DFT results

compound & symmetry & case & functional & remark & result & expt. \\
\hline
Y3MoO6 & R-3 & - & PET-OMat-S (machine-learned potential) & - & atomic volume 14.5 Å3/atom & - \\
CsCd$_4$P$_3$ & P4/mmm & - & GGA-PBEsol & - & atomic volume 25.2 Å3/atom & - \\
La$_2$Zn$_3$Al & Cm & - & PET-OMAD-S (machine-learned potential) & - & lowest zone-center optical phonon frequency (negative if imaginary) 63.41 cm⁻¹ & - \\
CrB-type niobium monoboride & - & +3% biaxial strain parallel to (010) & r²SCAN & - & calculated band-gap energy 0.00 eV & unstrained NbB (B_f, Cmcm): band gap = 0 eV (a metal, no gap) \\
ordered MgS$_{0.5}$Te$_{0.5}$ & I-42d & - & r²SCAN & - & unit-cell parameter a 6.074 angstrom; length of lattice vector c 12.01 angstrom; volumetric mass density 3.123 g/cc; avg. NN distance r$_{NN}$ 2.553 angstrom; average distance from Mg to its 4 nearest neighbors 2.629 angstrom & - \\
Cu2ZnSnS2Se2 & C2 & - & SCAN+rVV10 & doubtful: the gap is so narrow that the bands may be crossed or inverted & calculated minimum direct band gap 0.067 eV & - \\
lanthanum copper oxysulfide & P4/nmm & at 5 GPa & r²SCAN & - & atomic volume 16.1 Å3/atom & LaCuOS (P4/nmm) at ambient pressure: volume = 17.00 Å³/atom (diffraction) \\
molybdenum mononitride & P6$_3$/mmc & ε = +1% along [0001], all other strain components zero & MACE-MPA-0 (machine-learned potential) & without LO-TO splitting & ω$_{max}$(Γ) 606 cm⁻¹ & - \\
MgY$_2$O$_4$ & Cmcm & - & RS-DDH & - & calculated band-gap energy 5.77 eV & - \\
alpha-titanium & P6$_3$/mmc & - & GGA-PBEsol & - & density of states within about 0.2 eV of the Fermi energy 1.128 states/eV per atom; average Fermi velocity 2.705 10⁵ m/s; ħω_p (directional average) 3.951 eV; intraband plasma energy for polarisation parallel to the basal plane 3.916 eV; intraband plasma frequency ω$_p$ (E ∥ c) 4.020 eV; bulk resistivity × MFP, directional mean 11.28 10⁻¹⁶ Ω m² & plasma energy = 2.52 eV (Drude fit by eye to infrared optical constants) \\
CaCdSi & P4/nmm & - & PET-OMAD-S (machine-learned potential) & - & lowest zone-center optical phonon frequency (negative if imaginary) 99.34 cm⁻¹ & - \\
WNi3 & I4/mmm & - & r²SCAN & - & enthalpy of formation -0.04 eV/atom & - \\
NaInSeTe & I2$_1$2$_1$2$_1$ & - & SevenNet-0 (machine-learned potential) & doubtful: it relaxed to a cell whose proportions differ from the given one's by over 8% & atomic volume 35.5 Å3/atom & - \\
Ca2PtSe & R-3m & - & GGA-PBEsol & doubtful & ε$_s$ 17.7 & - \\
GeSe$_2$O$_6$ & P2$_1$/c & +1% biaxial strain parallel to (100) & r²SCAN & - & maximum first-shell O–neighbour separation r$_{max}$ 1.895 angstrom; strain along the (100) plane normal -0.413 % & - \\
Zr$_8$AgAuIn$_2$ & C2/m & - & HSE & - & atomic volume 21.8 Å3/atom & - \\
La$_3$GaO$_6$ & Cmc2$_1$ & at 12 GPa & r²SCAN & - & ε$_s$ 14.0 & - \\
W$_2$P$_3$ & P-6m2 & - & HSE & - & enthalpy of formation -0.42 eV/atom & - \\
K2CaSnO4 & P2/m & - & r²SCAN & - & enthalpy of formation -2.14 eV/atom & - \\
In2GaTeSe2 & P3m1 & -0.8% uniaxial strain along [11-20] & PET-OMAD-S+D3(BJ) (machine-learned potential) & - & lowest zone-center optical phonon frequency (negative if imaginary) 13.03 cm⁻¹ & - \\
niobium(II) sulfide & P-6m2 & - & GAM & - & density of states within about 0.2 eV of the Fermi energy 0.661 states/eV per atom; average Fermi velocity 5.682 10⁵ m/s; ħω_p (directional average) 6.360 eV; intraband plasma energy for polarisation parallel to the basal plane 5.753 eV; intraband plasma frequency ω$_p$ (E ∥ c) 7.426 eV; bulk resistivity × MFP, directional mean 7.418 10⁻¹⁶ Ω m² & - \\
antiperovskite tetracobalt nitride & - & -1.5% biaxial strain parallel to (111) & GGA-PBEsol & without LO-TO splitting & ω$_{max}$(Γ) 673 cm⁻¹ & - \\
Ta$_2$W$_3$Mn & R-3m & - & r2SCAN+rVV10 & - & density of states within about 0.2 eV of the Fermi energy 0.779 states/eV per atom; spin polarisation of the electronic states near the Fermi level 45.43 %; highest spin moment of any atom 2.751 Bohr magnetons & - \\
aluminium orthovanadate & Fd-3m & - & r2SCAN+D3(BJ)-ATM & - & calculated band-gap energy 3.24 eV & - \\